Computed values

r2SCAN meta-GGA gives CrO(OH) in Pmn21 a bulk modulus of 182 GPa. When CrO(OH) (Pmn21) is measured, the bulk modulus is 191 GPa (300 K, synchrotron X-ray diffraction to 6.2 GPa).
r2SCAN meta-GGA gives La2AgHg3 in P6/mmm a bulk modulus of 59 GPa.
r2SCAN meta-GGA predicts that NaB2F7 in C2/c has a bulk modulus of 11 GPa.
r2SCAN meta-GGA predicts that NbIrSi in Pnma has a bulk modulus of 262 GPa.
r2SCAN+U predicts that Mn2O3(OH) in Ima2 has a bulk modulus of 88 GPa.
r2SCAN meta-GGA gives Ni4BeB in P4/nbm a bulk modulus of 238 GPa.
r2SCAN+rVV10 predicts that ThGeF8 in P21/m has a bulk modulus of 63 GPa.
r2SCAN meta-GGA predicts that Pb2BrClF2 in P21/m has a bulk modulus of 46 GPa.
r2SCAN meta-GGA gives CaSi2CN2 in Cc a bulk modulus of 193 GPa.
r2SCAN meta-GGA gives Cu3Ag2AuSi in R-3m a bulk modulus of 128 GPa.
r2SCAN meta-GGA predicts that filled skutterudite LaFe4As12 in Im-3 has a bulk modulus of 126 GPa.
r2SCAN meta-GGA predicts that zircon-type YAsO4 has a bulk modulus of 140 GPa. Experiment gives it a bulk modulus of 142 GPa (zircon, powder, 300 K, high-pressure XRD).
DFT (PBE) predicts that LuIr2 in R-3m has a bulk modulus of 209 GPa.
r2SCAN+rVV10 gives K3LuV2O8 in P-3m1 a bulk modulus of 55 GPa.
r2SCAN+rVV10 gives Li2CdSnS4 in Pmn21 a bulk modulus of 42 GPa.
r2SCAN meta-GGA predicts that CsYZnTe3 in Cmcm has a bulk modulus of 20 GPa.
r2SCAN meta-GGA gives KGdSc4S6 in P-3m1 a bulk modulus of 79 GPa.
r2SCAN+U predicts that KCoO2 in P4/nmm has a bulk modulus of 76 GPa.
r2SCAN meta-GGA predicts that Mg2Ru3IrSi2 in P-4m2 has a bulk modulus of 219 GPa.
r2SCAN+rVV10 predicts that AgBiTe2 in P3m1 has a bulk modulus of 49 GPa.
r2SCAN+rVV10 gives Ca(OH)2-II a bulk modulus of 59 GPa. Measurements on Ca(OH)2 (P-3m1) find a bulk modulus of 31.6 GPa (single crystal, Brillouin scattering).
r2SCAN+rVV10 predicts that MgPtTe in F-43m has a bulk modulus of 102 GPa.
DFT (PBE) gives ZrIr3B in Pm-3m a bulk modulus of 255 GPa.
DFT (PBE) gives AlB2-type MgB2 in P6/mmm a bulk modulus of 148 GPa. Measurements on it find a bulk modulus of 151 GPa.
r2SCAN meta-GGA gives LuCoTe in F-43m a bulk modulus of 113 GPa.
r2SCAN meta-GGA predicts that ordered W0.5Mo0.5Ni3 in P4/mmm has a bulk modulus of 264 GPa.
r2SCAN meta-GGA predicts that HfMnP in Pnma has a bulk modulus of 177 GPa.
r2SCAN+rVV10 predicts that Ba(N3)2 in P21/m has a bulk modulus of 42 GPa. As measured, Ba(N3)2 (P21/m) has a bulk modulus of 42 GPa.
r2SCAN meta-GGA predicts that UIn3 in Pm-3m (no spin) has a bulk modulus of 80 GPa.
r2SCAN meta-GGA gives TiCrC2 in P63/mmc a bulk modulus of 289 GPa.
r2SCAN meta-GGA gives HgPd3S4 in Pm-3n a bulk modulus of 112 GPa.
r2SCAN meta-GGA gives LuNiC2 in P4/nmm a bulk modulus of 192 GPa.